We ran DFT (PBE) on ordered SnS₀.₅Se₀.₅ [Pmm2, orthorhombic] and found that its volume is 27.4 Å³/atom.

When ordered Hf₀.₅Ti₀.₅O₂ [C2, monoclinic] ((001) plane strained biaxially by -2%) is calculated with PET-OMat-S (machine-learned potential), the volume is 12.8 Å³/atom.

When CoAl₃ [Pm3̄m, cubic] (ε_[111] = +2.4%, uniaxial) is calculated with DFT-LDA, the volume is 13.0 Å³/atom.

When CuPt-ordered Ga2PAs [R3m] is calculated with GFN1-xTB (tight binding), the volume is 23.2 Å³/atom.

We ran DFT (PBEsol) on BaSrTi₂O₆ [R3m, rhombohedral] and found that its volume is 12.2 Å³/atom.

When ScNbGa₂ [Pmmm, orthorhombic] is calculated with RPBE, the volume is 18.0 Å³/atom.

We ran DFT (PBEsol) on TaVMoO₈ [Cm, monoclinic] ((010) plane strained biaxially by -0.75%) and found that its volume is 13.1 Å³/atom.

When Ru₂Co₂Cu₃Al₇ [P4mm, tetragonal] is calculated with PET-OMat-S (machine-learned potential), the volume is 12.9 Å³/atom.

When Co5Pd [P-3m1] (-0.8% uniaxial strain along [1-100]) is calculated with EAM (force field), the volume is 11.9 Å³/atom.

We ran PET-OMAD-S (machine-learned potential) on PbGe₃ [P3m1, trigonal] and found that its volume is 27.2 Å³/atom.

We ran PW91 on ordered Mg₀.₆₂₅Zn₀.₃₇₅Se [R3m, rhombohedral] and found that its volume is 20.7 Å³/atom.

We ran MACE-MPA-0 (machine-learned potential) on CuCr4VS8 [F-43m] (-3% biaxial strain in the (001) plane) (remark: not the ground state) and found that its volume is 17.3 Å³/atom.

We ran BLYP on Y₃TlZnP₄ [P4̄3m, cubic] (1 GPa) and found that its volume is 31.1 Å³/atom.

When HfSiC₂ [P6₃mc, hexagonal] is calculated with DFT (PBE), the volume is 13.4 Å³/atom.

We ran SevenNet-0 (machine-learned potential) on hexagonal diamond Si and found that its volume is 20.5 Å³/atom. Measurements on Si (Fd-3m) find a volume of 20.02 Å³/atom (300 K, diffraction).

When Zr2HfO6 [P-3m1] (at 5 GPa) is calculated with MACE-MPA-0 (machine-learned potential), the volume is 11.0 Å³/atom.

We ran DFT-LDA on AlB2N3 [Amm2] (at 2 GPa) and found that its volume is 9.2 Å³/atom.

When CsPbSnBr5 [Fmmm] is calculated with DFT (PBE), the volume is 37.3 Å³/atom.

We ran DFT (PBE) on stannite Cu₂CdSnS₄ [I4̄2m, tetragonal] and found that its volume is 21.9 Å³/atom.

We ran rigid-ion Morse (force field) on ordered Mg₀.₄Zn₀.₆O [R3m, rhombohedral] ((101̄0) plane strained biaxially by -2%) and found that its volume is 11.6 Å³/atom.

When TiO₂ [P3₁21, trigonal] ((0001) plane strained biaxially by +1%) is calculated with GFN1-xTB (tight binding), the volume is 17.2 Å³/atom. Measurements on unstrained TiO2 (P42/mnm) find a volume of 10.41 Å³/atom (diffraction).

We ran PET-MAD-S 1.6 (machine-learned potential) on Ru₃Ir [Pmm2, orthorhombic] and found that its volume is 13.7 Å³/atom.

We ran PET-OMat-S (machine-learned potential) on Nb₄VN₅ [R3̄m, rhombohedral] and found that its volume is 10.6 Å³/atom.

We ran DFT (PBE) on α-ThSi2-type CaSi₂ and found that its volume is 20.8 Å³/atom. In experiments on CaSi2 (P-3m1), the volume is 22.25 Å³/atom (diffraction).